Calculated properties

We ran PET-OMat-S (machine-learned potential) on the (110) surface of PtNiGeSi (P4mm) (4.7 Å film) and found that its surface energy is 0.52 J/m2.
When Y3LuO6 (R3) is calculated with DFT (PBE), the mean electron mass is 0.49 m_e.
When InGa4As5 (I-4) is calculated with DFT (PBEsol), the bulk modulus is 66 GPa.
Experimentally, Ti (phase not stated) has a mean surface energy of 1.7 J/m² (high temperature, printed temperature unit doubtful). When a (001) slab of cubic Ti (No. 225) (slab thickness = 10.1 Å) is calculated with spline MEAM (force field), the surface energy is 1.51 J/m2.
We ran HSE06 hybrid DFT on a (001) slab of alpha-cristobalite-like CO2 (No. 92) (slab thickness = 7.0 Å) and found that its electron affinity is 3.04 eV.
We ran r2SCAN meta-GGA on Ta-site Ti (Ti(Ta)) in trigonal ZrTaNb2N4 (No. 156) (on 1 of 4 sublattice sites) (remark: doubtful: it includes the strain energy of another functional's geometry) and found that its substitution energy is -1.12 eV.
When a (11-20) slab of trigonal GaAl3N3P (No. 156) (slab thickness = 6.6 Å) is calculated with revPBE, the ionization energy is 4.81 eV.
When a (100) slab of tetragonal Ag2CoSn (No. 129) (slab thickness = 6.1 Å) is calculated with optB88-vdW, the calculated band gap is 0.00 eV.
When orthorhombic YScSi3N4O3 (No. 35) is calculated with DFT (PBEsol), the volume is 11.3 Å³/atom.
When a neutral Cl monovacancy (V(Cl)) (next to 3 K and 3 Na) in trigonal K2NaCl3 (No. 164) (24 atoms/cell) is calculated with DFT (PBE), the net spin moment of the cell is 0.944 μB and the largest spin moment on one atom is 0.012 μB.
When the (101) surface of MnFe (P4/mmm) (7.9 Å film) is calculated with PET-OMat-S (machine-learned potential), the surface energy is 2.51 J/m2.
In the lab, MgZnO2 (alloy, P63mc) shows a band gap of 4.5 eV (film). We ran HSE06@PBE on a (10-10) slab of rhombohedral MgZnO2 (No. 166) (slab thickness = 3.5 Å) and found that its calculated smallest direct gap is 2.970 eV.
As measured, CaF2 (Fm-3m) has a band gap of 12.0 eV (fluorite). We ran r2SCAN0+D4 on fluorite CaF2 and found that its calculated widest gap near the Fermi level is 10.67 eV and its calculated gap between filled and empty levels is 10.67 eV.
We ran DFT-LDA on Ge-site Al (Al(Ge)) (site 2 of 6) in trigonal Ge3Si (No. 156) (on 1 of 24 sublattice sites) and found that its substitution energy is 0.51 eV.
We ran revPBE on cubic Ga3Te4 (No. 227) (remark: doubtful: it includes the strain energy of another functional's geometry) and found that its energy of formation is -0.18 eV/atom.
When a (100) slab of monoclinic InCu3O2 (No. 3) (slab thickness = 13.7 Å) is calculated with DFT (PBE), the work function is 3.97 eV.
We ran DFT (PBE) on the (111) surface of L12 MnPt3 (Pm-3m) (4.5 Å film) and found that its spin polarisation near the Fermi level is -1.91 % and its largest spin moment on one atom is 4.036 μB.
When the (11-20) surface of CaCuP (P63/mmc) (8.1 Å film) is calculated with rev-vdW-DF2 (remark: doubtful: it includes the strain energy of another functional's geometry), the surface energy is 1.23 J/m2.
When a (11-20) film of MgZnSe2 (about 8 Å thick ({110} on the underlying cubic axes)) is calculated with HSE06 hybrid DFT, the calculated smallest direct gap is 3.334 eV.
We ran DFT (PBEsol) on Ca6SnGeO2 (Fm-3m) and found that its highest zone-centre vibration of the computed cell is 368.5 cm⁻¹ and its energy of mixing from Ca3SnO and Ca3GeO in the Pm-3m structure is 4.449 meV/atom.
We ran PBE+rVV10L on a (010) slab of orthorhombic La3Pb7 (No. 65) (slab thickness = 13.0 Å) and found that its work function is 3.37 eV.
In the lab, Ta2O5 (phase not stated) shows a formation enthalpy of -2047 kJ/mol, or -3.0308 eV/atom (298 K). When Ta2O5 (Cmmm) is calculated with r2SCAN meta-GGA, the energy of formation is -3.07 eV/atom.
We ran optB88-vdW on the (001) surface of WTiO4 (P21/c) (5.0 Å film) and found that its ionization energy is 5.19 eV.
We ran DFT (PBEsol) on O-site N (N(O)) (site 1 of 4) in monoclinic HfSi3O8 (No. 5) (on 1 of 16 sublattice sites) and found that its mean distance from the doped site to its nearest neighbour is 1.707 Å and its change in volume per atom is 1.272 %.
When a (11-20) slab of trigonal Si2CGe (No. 156) (slab thickness = 3.4 Å) is calculated with DFT (PBEsol), the density of states within about 0.2 eV of the Fermi level is 0.121 states/eV per atom.
We ran SevenNet-0 (machine-learned potential) on cubic Ag4Br3Cl (No. 221) and found that its volume is 24.5 Å³/atom.
When a (11-20) film of AlN (about 8 Å thick) is calculated with revTPSS, the calculated smallest direct gap is 2.799 eV.
When an isolated sheet of monoclinic Hf2ZrS6 (No. 12) (N = 2 layers) is calculated with HSE06@PBE, the calculated smallest direct gap is 2.187 eV.
When the (010) surface of thenardite (Na2SO4) (Fddd) (11.9 Å film) is calculated with HSE06@PBE, the calculated smallest direct gap is 6.365 eV.
When an isolated sheet of monoclinic TiSnS3Se (No. 6) (N = 2 layers) is calculated with r2SCAN+rVV10, the density of states within about 0.2 eV of the Fermi level is 0.105 states/eV per atom.
We ran DFT-LDA on a (10-10) slab of hexagonal CsCaBr3 (No. 194) (slab thickness = 6.7 Å) and found that its calculated smallest direct gap is 4.296 eV.
We ran DFT-LDA on a (100) slab of orthorhombic Co2NiSi6 (No. 71) (slab thickness = 3.8 Å) and found that its density of states within about 0.2 eV of the Fermi level is 0.536 states/eV per atom.